compound; space group; case; theory; remark; result; observed
MgPd3Au3; #176; Ag at the Pd position, on 1 of 12 sublattice sites; hybrid DFT (HSE06); doubtful: it includes the strain energy of another functional's geometry; substitution energy 0.42 eV; -
RhPd5; P4/mmm; (101) surface, 8.0 Å film; MS-B86bl; -; density of states within about 0.2 eV of the Fermi level 2.047 states/eV per atom; -
4Hb-tantalum disulphide; #194; 2D form, 3L; DFT (r2SCAN); -; density of states within about 0.2 eV of the Fermi level 0.532 states/eV per atom; -
Sc3RuPd2; P4/mmm; -; DFT (PBEsol); without LO-TO splitting; highest zone-center phonon frequency 295 cm⁻¹; -
YMnNiGe2(1 0 0) slab; #119; 6.0 Å thick; hybrid DFT (HSE06); -; work function 4.02 eV; -
SrPb4Se5; #71; -; DFT (PBEsol); -; formation energy -0.84 eV per atom; -
Zr4S5SeTe2; #6; As at the S position (site 5 of 5), on 1 of 15 sublattice sites; optB88-vdW; -; density of states within about 0.4 eV of the Fermi level 0.173 states/eV per atom; -
Bi2Se2Te; C2/m; -; DFT (LDA); -; calculated band gap 0.67 eV; Bi2Se2Te (alloy, R-3m): band gap = 0.25 eV (ARPES at 10-80 K)